Calculated properties

Q: What does GGA-PBEsol give for CsCd4P3(11-20) (#166) (4.3 Å thick film)?
A: The E_vac − E_VBM is 3.37 eV.

Q: What does r2SCAN+D3(BJ)-ATM give for In4GaP5(11-20) (#160) (4.1 Å thick film)?
A: The E_vac − E_VBM is 5.66 eV.

Task: estimate the DFT-LDA result for SnSiO4(100) (#82) (8.0 Å thick film).
Answer: E_vac − E_VBM 8.70 eV

Task: estimate the PBE+D3(BJ) result for a sheet of GaS (R-3m) (3 layers).
Answer: E_vac − E_VBM 5.79 eV
In experiments on GaS (P63/mmc), the ionisation energy is 6.5 eV.

Q: What does HSE give for a sheet of InGa5Te6 (#8) (1-layer)?
A: The E_vac − E_VBM is 5.35 eV.

Q: What does LAK give for SnGe2SeTe2(11-20) (#156) (6.3 Å thick film)?
A: The E_vac − E_VBM is 4.96 eV.

Q: What does optB86b-vdW give for a sheet of ZrSn2Se6 (#12) (2-layer)?
A: The E_vac − E_VBM is 6.00 eV.

Q: What does GGA-PBE give for In2PSb(11-20) (#160) (6.7 Å thick film)?
A: The E_vac − E_VBM is 4.86 eV.

Q: What does r2SCAN+D3(BJ)-ATM give for Nb2Se3(010) (#11) (3.4 Å thick film)?
A: The E_vac − E_VBM is 4.82 eV.

Task: estimate the PBE+D3(BJ) result for Ga2AlAsSb2(100) (#44) (4.3 Å thick film).
Answer: E_vac − E_VBM 4.95 eV

Q: What does GGA-PBEsol give for a sheet of ZrSnS4?
A: The E_vac − E_VBM is 6.58 eV.

Q: What does PBE0@PBE give for GaAl3As3Sb(010) (#8) (4.1 Å thick film)?
A: The E_vac − E_VBM is 6.12 eV.

Q: What does optB88-vdW give for a sheet of WMoSe4 (#59) (1-layer)?
A: The E_vac − E_VBM is 5.42 eV.

Task: estimate the GGA-PBE result for a sheet of 1T-hafnium disulfide (#164) (3-layer).
Answer: E_vac − E_VBM 6.36 eV

Task: estimate the GGA-PBE result for α-zinc diphosphide(001) (18.4 Å thick film).
Answer: E_vac − E_VBM 4.94 eV

Q: What does GGA-PBE give for the (11-20) surface of bismuth antimonide (BiSb) (#160) (13.3 Å thick film)?
A: The E_vac − E_VBM is 4.30 eV.

Q: What does r2SCAN+rVV10 give for the (010) surface of monoclinic ZrO2 (P21/c) (5.2 Å film)?
A: The E_vac − E_VBM is 3.99 eV.

Task: estimate the HSE06@PBE result for the (110) surface of ZnTe (F-43m) (15.3 Å film).
Answer: E_vac − E_VBM 5.66 eV
In the lab, the (110) surface of ZnTe (F-43m) shows an ionisation energy of 5.76 eV ((110) face).

Q: What does GGA-PBEsol give for PbSn4Se5(110) (#139) (9.0 Å thick film)?
A: The E_vac − E_VBM is 4.07 eV.

Q: What does RPBE give for Ga3As2Sb(11-20) (#156) (6.2 Å thick film)?
A: The E_vac − E_VBM is 4.70 eV.

Task: estimate the GGA-PBEsol result for AuInTe2(11-20) (#156) (9.1 Å thick film).
Answer: E_vac − E_VBM 5.10 eV

Q: What does r²SCAN give for the (001) surface of titanium orthosilicate (TiSiO4) (#4) (4.8 Å thick film)?
A: The E_vac − E_VBM is 6.48 eV.

Task: estimate the GGA-PBEsol result for Cd2SeTe(11-20) (#156) (11.1 Å thick film).
Answer: E_vac − E_VBM 5.45 eV

Task: estimate the r²SCAN result for the (100) surface of GaInAlN3 (C2/m) (15.0 Å film).
Answer: E_vac − E_VBM 6.73 eV